Simulation summary

* TiMnTe4 [P-3m1]: rVV10 atomic volume 27.3 Å³/atom
* TiAlN2 [P4/mmm]: r²SCAN atomic volume 9.0 Å³/atom
* NbMnCoGa [F-43m]: HSE06 atomic volume 12.7 Å³/atom
* FePdCu2 [P4mm], +2% uniaxial strain along [100]: r²SCAN atomic volume 12.7 Å³/atom
* Hf2N2Se [Immm]: r²SCAN crystallographic density Dx 8.816 g cm⁻³, average nearest-neighbour interatomic distance 2.255 Å, a-axis length 3.573 Å, length of lattice vector b 4.117 Å, c lattice constant 11.88 Å, shortest Hf nearest-neighbor distance 2.128 Å
* Hg4STe3 [Cm]: r²SCAN heat of formation -0.19 eV/atom
* IrPdCuGa [F-43m], -2% biaxial strain in the (001) plane: HSE06 lowest zone-center optical phonon frequency (negative if imaginary) 141.4 cm^-1
* SrAuZn [Imma]: HISS+SOC computed band gap Eg 0.00 eV
* Ba2Sb [Fm-3m]: HISS+SOC computed band gap Eg 0.00 eV
* Ag4SnSb [P4/mmm], +1.5% (110) biaxial strain: r²SCAN a-axis length 3.772 Å, c lattice constant 8.672 Å, crystallographic density Dx 9.050 g cm⁻³, average nearest-neighbour interatomic distance 2.878 Å, shortest center-to-vertex distance in the Sn coordination polyhedron 2.866 Å, distance from tin to the furthest atom in its first coordination sphere 3.075 Å
* In3GaSe3S [Cm], uniaxial strain ∥ [001]: +1.5%: HSE06+D3(BJ) atomic volume 26.5 Å³/atom
* TaW2CN2 [Cm]: SevenNet-0 (machine-learned potential) (remark: without LO-TO splitting) highest phonon wavenumber at q = 0 (without LO–TO splitting) 583 cm^-1
* Cd2SeTe [P3m1]: PET-OMAD-S (machine-learned potential) bulk elastic modulus 45 GPa
* Ca2Au3Si [R-3m], fixed Ca2Pd3Si cell: GGA-PBEsol density of states within about 0.2 eV of the Fermi energy 0.350 states/eV per atom
* Ba2SrCaS4 [P2/m]: PET-OMAD-S (machine-learned potential) bulk elastic modulus 48 GPa
* RbH (rubidium hydride) [P63/mmc]: GGA-PBEsol computed band gap Eg 2.58 eV; vs experimental value: RbH (Fm-3m): band gap = 4.91 eV (powder, optical transmission)